Rb4Pd3Ni3S8 [C2], +2% biaxial strain in the (001) plane / SevenNet-0 (machine-learned potential) / volume 25.5 Å³/atom
rhombohedral Pb3Ge7 [R3m, no. 160] / rev-vdW-DF2 / volume 29.8 Å³/atom
cubic V6Co7Ge16 [Fm-3m, no. 225] / DFT-PBE / volume 14.3 Å³/atom
Ni6PbO8 [I4/m] / PBE+U / volume 14.1 Å³/atom
tetragonal Y2ScAlO6 [P4/mmm, no. 123] / DFT-r2SCAN / volume 11.3 Å³/atom
cubic KNbO3 (potassium niobium oxide) [Pm-3m, no. 221] / DFT-PBE / volume 13.1 Å³/atom; vs experimental value: KNbO3 (P4mm): volume 12.98 Å³/atom (diffraction)
orthorhombic TiCo2NiSi2 [Pmc21, no. 26], -1.5% uniaxial strain along [100] / PET-OMat-S (machine-learned potential) / volume 12.0 Å³/atom
monoclinic SnGe2N4 [Pm, no. 6] / DFT-PBE / volume 14.0 Å³/atom
orthorhombic ordered InSe0.5S0.5 [Pmn21, no. 31], -0.8% biaxial strain in the (001) plane / DFT-r2SCAN / volume 26.0 Å³/atom
tetragonal AgCu2Al3 [P4/mmm, no. 123] / DFT-PBEsol / volume 14.1 Å³/atom
Ge (germanium) / DFT-PBE / volume 23.8 Å³/atom; vs experimental value: volume 22.63 Å³/atom (298 K, diffraction)
Ti2TaVGe2Si6 [C2], -3% uniaxial strain along [010] / DFT-PBEsol / volume 13.6 Å³/atom
orthorhombic Ta2WGe3 [Cmcm, no. 63] / PET-OMat-S (machine-learned potential) / volume 17.5 Å³/atom
tetragonal Rb2CsScF6 [I4/m, no. 87], -2.4% biaxial strain in the (110) plane / DFT-PBEsol / volume 19.7 Å³/atom
Li4AgInSn2 [R-3m] / DFT-PBEsol / volume 17.7 Å³/atom
rhombohedral SbAlP2 [R3m, no. 160] / DFT-PBEsol / volume 25.3 Å³/atom